Simulation summary

BiMgAu (R$\bar{3}$m, no. 166) was studied in r2SCAN, where its volume equals 25.0 Å³/atom.
Within BEEF-vdW, GaPdYMg (F$\bar{4}$3m, no. 216) is found to have a lowest optical phonon at the zone centre (negative if imaginary) of 84.11 cm⁻¹.
AgIrHf$_{2}$ (P4/mmm, no. 123) was studied in r2SCAN (remark: doubtful), where its volume equals 18.3 Å³/atom.
Within r2SCAN, Ir$_{3}$Cr (Pm$\bar{3}$m, no. 221) ([111] axis strained uniaxially by +3%) is found to have a lattice constant a of 3.834 Å, a density of 18.54 g/cm³, a mean distance to the nearest neighbour of 2.680 Å, a shortest distance from Cr to its first shell of neighbours of 2.680 Å, a longest distance from Cr to its first shell of neighbours of 2.742 Å and a mean transverse strain of -0.434 %. Experimentally, unstrained Ir3Cr (α', ordered Cu3Au type, Pm-3m) has a = 3.801 Å.
Within PBEsol, GaBF$_{4}$ (I$\bar{4}$2m, no. 121) is found to have a bulk modulus of 22 GPa.
Within r2SCAN, CaCoPtO6 (P312) (on the lattice of CaIrPtO6) (remark: doubtful: two programs disagree under PBEsol) is found to have a largest spin moment on one atom of 0.978 μB.
rock-salt SnTe (Fm-3m) (+3% uniaxial strain along [110]) was studied in PBEsol, where its energy relative to the unstrained cell equals 4.519 meV/atom and its uniaxial stress, positive in tension equals 1.646 GPa.
Cu3Zn5 (Cmmm) (on the lattice of Pt3Zn5) was studied in PBEsol, where its density of states within about 0.2 eV of the Fermi level equals 0.252 states/eV per atom.
Within AM05, Pd$_{8}$Pt$_{2}$NbTa (C2/m, no. 12) (remark: doubtful: it includes the strain energy of another functional's geometry) is found to have an energy of formation of -0.43 eV/atom.
Al$_{4}$Co$_{2}$Rh (R$\bar{3}$m, no. 166) was studied in PBEsol, where its phonon-limited resistivity at 300 K equals 14.9 μΩ cm.
La3PS2 (Immm) was studied in r2SCAN, where its density of states within about 0.2 eV of the Fermi level equals 0.425 states/eV per atom, its shear modulus (Hill average) equals 45.91 GPa, its Young's modulus (Hill average) equals 115.8 GPa, its Poisson's ratio (Hill average) equals 0.262, its longitudinal speed of sound in a polycrystal equals 5.141 km/s and its transverse speed of sound in a polycrystal equals 2.921 km/s.
ilmenite-type magnesium metagermanate (R$\bar{3}$, no. 148) ([0001] axis strained uniaxially by -0.5%) was studied in PBEsol, where its lowest optical phonon at the zone centre (negative if imaginary) equals 197.9 cm⁻¹, its mean lattice thermal conductivity at 300 K equals 15.76 W/(m K), its lattice thermal conductivity across the c axis at 300 K equals 16.89 W/(m K), its lattice thermal conductivity along the c axis at 300 K equals 13.50 W/(m K) and its mean lattice thermal conductivity at 300 K with a single isotope of each element equals 16.16 W/(m K).
GaTaO$_{4}$ (gallium orthotantalate) (Cmmm, no. 65) was studied in DD-r2SCANH, where its calculated band gap equals 4.15 eV. Experimentally, GaTaO4 (P2/c) has a band gap of 4.61 eV (powder, diffuse reflectance).
SiP (silicon monophosphide) (R$\bar{3}$m, no. 166) (4.5 GPa) was studied in optPBE-vdW, where its lowest optical phonon at the zone centre (negative if imaginary) equals 109.2 cm⁻¹.
InY$_{2}$La (P4/mmm, no. 123) was studied in PBEsol, where its volume equals 29.0 Å³/atom.
Within r2SCAN, chalcopyrite copper gallium disulfide ((001) plane strained biaxially by +1.5%) is found to have an energy relative to the unstrained cell of 2.640 meV/atom and a mean in-plane stress, positive in tension of 1.491 GPa.
SnHf$_{3}$Se$_{8}$ (P2, no. 3) was studied in r2SCAN, where its density of states within about 0.4 eV of the Fermi level equals 0.138 states/eV per atom.
SF$_{6}$ (sulphur hexafluoride) (Im$\bar{3}$m, no. 229) (8 GPa) was studied in HSE06+D3, where its calculated band gap equals 9.61 eV.
SnAuCu (I4/mmm, no. 139) (+1.5% equibiaxial strain in (001), other strain components zero) was studied in LDA, where its density of states within about 0.2 eV of the Fermi level equals 0.314 states/eV per atom.
InHgCsI$_{6}$ (P312, no. 149) was studied in HSE12, where its calculated band gap equals 2.86 eV.
Within AM05, Ta$_{2}$AlLaO$_{8}$ (Cmmm, no. 65) (remark: doubtful: it includes the strain energy of another functional's geometry) is found to have an energy of formation of -2.86 eV/atom.
Fe$_{3}$Ge (Pm$\bar{3}$n, no. 223) was studied in SevenNet-l3i5 (machine-learned potential), where its lowest optical phonon at the zone centre (negative if imaginary) equals 94.87 cm⁻¹.
GaW$_{3}$ (Pm$\bar{3}$n, no. 223) was studied in PET-OMAD-S (machine-learned potential), where its energy of formation equals 0.08 eV/atom.
Within MS2, Pt$_{6}$YB$_{2}$ (P6/mmm, no. 191) is found to have a calculated band gap of 0.00 eV.